DFT results

In the lab, unstrained SiO2 (P3221) shows a volume of 12.58 Å³/atom (298 K, diffraction). When SiO2 in Ima2 (-0.8% biaxial strain in the (001) plane) is calculated with PET-MAD-S 1.6 (machine-learned potential), the mean atomic volume is 17.5 Å3/atom.
We ran rev-vdW-DF2 on hexagonal AlP in P-6m2 (at 2 GPa) and found that its mean atomic volume is 16.5 Å3/atom.
As measured, unstrained CuInO2 (R-3m) has a volume of 13.60 Å³/atom (diffraction). When trigonal CuInO2 in P3m1 (+3% uniaxial strain along [0001]) is calculated with AM05, the mean atomic volume is 13.9 Å3/atom.
When monoclinic Na2AgAl3O6 in C2/m (C2/m order with 67% unlike pairs) is calculated with MACE-MPA-0 (machine-learned potential), the mean atomic volume is 10.3 Å3/atom.
We ran EAM (force field) on hexagonal Mg2Pd in P6222 (remark: doubtful: it relaxed to a cell whose proportions differ from the given one's by over 8%) and found that its mean atomic volume is 20.5 Å3/atom.
We ran r²SCAN+SOC on cubic Pb2SnTiO6 in Fm-3m (at 3 GPa) and found that its mean atomic volume is 12.6 Å3/atom.
We ran PET-OMat-S (machine-learned potential) on TiNb3CN3 in P4/mmm (-2% biaxial strain in the (001) plane) and found that its mean atomic volume is 10.5 Å3/atom.
We ran AM05 on HfZrO4 in Pc and found that its mean atomic volume is 11.1 Å3/atom.
In experiments on WP (Pnma), the volume is 14.39 Å³/atom (diffraction). When tetragonal WP in I41md is calculated with PET-OMAD-S (machine-learned potential), the mean atomic volume is 14.3 Å3/atom.
As measured, TiPt (Pm-3m) has a volume of 16.26 Å³/atom (diffraction). When alpha-TiPt is calculated with EAM (force field), the mean atomic volume is 16.2 Å3/atom.
Experimentally, unstrained Ba2Ti2Fe2As4O (I4/mmm) has a volume of 20.16 Å³/atom (298 K, diffraction). When Ba2Ti2Fe2As4O in I4/mmm (+1.2% biaxial strain in the (001) plane) is calculated with PBE (remark: doubtful), the mean atomic volume is 20.2 Å3/atom.
When TiCu (P4/mmm) at ambient pressure is measured, the volume is 14.08 Å³/atom (diffraction). We ran revPBE on hexagonal TiCu in P-6m2 (at 5 GPa) and found that its mean atomic volume is 14.3 Å3/atom.
Experimentally, InP (F-43m) has a volume of 25.03 Å³/atom (diffraction). We ran SevenNet-0 (machine-learned potential) on wurtzite InP and found that its mean atomic volume is 26.4 Å3/atom.
When NaGeVO5 in C2/c is calculated with PBE+U, the mean atomic volume is 12.1 Å3/atom.
We ran PET-MAD-S 1.6 (machine-learned potential) on La-123 (Ba2LaCu3O7) and found that its mean atomic volume is 13.7 Å3/atom.
When rhombohedral Al4As3Sb in R3m is calculated with GFN1-xTB (tight binding), the mean atomic volume is 22.6 Å3/atom.
We ran PET-MAD-S 1.6 (machine-learned potential) on MoSiC2 in R3m and found that its mean atomic volume is 11.5 Å3/atom.
We ran r²SCAN+rVV10 on trigonal In8Te2Se3S3 in P3m1 and found that its mean atomic volume is 29.7 Å3/atom.
When rhombohedral Zr3Te4 in R-3m is calculated with rev-vdW-DF2, the mean atomic volume is 28.1 Å3/atom.
In experiments on TiS2 (P-3m1), the volume is 18.96 Å³/atom (diffraction). When trigonal TiS2 in P-3m1 is calculated with GFN1-xTB (tight binding) (remark: doubtful: it relaxed to a cell whose proportions differ from the given one's by over 8%), the mean atomic volume is 17.3 Å3/atom.
We ran PBE on CuPt-ordered InAlP2 in R3m and found that its mean atomic volume is 23.5 Å3/atom.
We ran PBEsol on triclinic NaLiY2S4 in P-1 (P-1 order) (remark: doubtful: it relaxed to a cell whose proportions differ from the given one's by over 8%) and found that its mean atomic volume is 20.8 Å3/atom.
Experiment gives unstrained NiAs (P63/mmc) a volume of 14.07 Å³/atom (diffraction). When niccolite (NiAs) (-1% biaxial strain in the (0001) plane) is calculated with PBE, the mean atomic volume is 14.4 Å3/atom.
We ran PBE+D3(BJ) on tetragonal GePbCSn in P-4m2 (-2.4% biaxial strain in the (001) plane) and found that its mean atomic volume is 23.5 Å3/atom.
We ran PET-OMAD-S (machine-learned potential) on rhombohedral Zr5C2N3 in R-3m (-3% biaxial strain in the (0001) plane) and found that its mean atomic volume is 11.7 Å3/atom.
When CdO (Fm-3m) is measured, the volume is 12.95 Å³/atom (diffraction). We ran PBEsol on wurtzite CdO in P63mc and found that its mean atomic volume is 16.3 Å3/atom.
When tetragonal VWGe2Si2 in P4/mmm (+2% biaxial strain in the (001) plane) is calculated with r2SCAN, the mean atomic volume is 14.3 Å3/atom.
When β-InSe (+0.8% biaxial strain in the (0001) plane) is calculated with r²SCAN+D4, the mean atomic volume is 30.3 Å3/atom.
When tetragonal ScTaFe3Pt3 in P-4m2 is calculated with PBE, the mean atomic volume is 14.7 Å3/atom.
We ran SevenNet-0 (machine-learned potential) on rhombohedral NaAg4Sb2 in R-3m and found that its mean atomic volume is 22.8 Å3/atom.
We ran PBEsol on monoclinic Hf2Nb3CN4 in Cm and found that its mean atomic volume is 11.0 Å3/atom.
We ran r2SCAN on rhombohedral SnSi4C5 in R3m and found that its mean atomic volume is 11.4 Å3/atom.